Calculated properties

At the HSE06 level, CaCo2Si2 in I4/mmm, no. 139 (-2.4% biaxial strain in the (001) plane) shows a calculated E_gap of 0.00 eV.
At the r2SCAN+SOC level, Fr2KScBr2Cl4 in I4/mmm shows a calculated E_gap of 4.02 eV.
According to HSE06, Ga2MgTe4 in P-42m, no. 111 has a calculated E_gap of 1.44 eV.
At the WC level, CoSiTa4 in I422, no. 97 shows a calculated E_gap of 0.00 eV.
According to HSE06, β-CuPd has a calculated E_gap of 0.00 eV. In the lab, it shows a band gap of 0 eV (metallic, no gap).
At the HISS level, In5N2PSb2 in C2/m, no. 12 (remark: doubtful: it relaxed to a cell whose proportions differ from the given one's by over 8%) shows a calculated E_gap of 0.00 eV.
At the HISS level, AsGa2Sb in P3m1, no. 156 (-1.2% uniaxial strain along [11-20]) shows a calculated E_gap of 0.54 eV. Measurements on unstrained GaAs0.5Sb0.5 (alloy, F-43m) find a band gap of 0.81 eV.
According to r2SCAN, Hg4STe3 in Amm2, no. 38 has a calculated E_gap of 0.00 eV.
At the N12 level, PS2ScSe2 in C2, no. 5 shows a calculated E_gap of 1.00 eV.
According to r2SCAN, B3N2P in I-4m2, no. 119 (at 10 GPa) has a calculated E_gap of 1.52 eV.
At the LDA level, Re2S5SeTa in P3m1, no. 156 shows a calculated E_gap of 0.00 eV.
At the MS2 level, I6InNa2Sb in R3, no. 146 shows a calculated E_gap of 1.30 eV.
At the GAM level, La4P3Se in I4/mmm, no. 139 (on the lattice of Y4P3Se) shows a calculated E_gap of 0.00 eV.
At the PBEsol level, cubic double perovskite MnO6Sr2W shows a calculated E_gap of 0.00 eV.
According to MS1, Ba2H6Os in Fm-3m, no. 225 has a calculated E_gap of 2.20 eV.
At the HSE06 level, MgY2ScN in P4/mmm shows a calculated E_gap of 0.00 eV.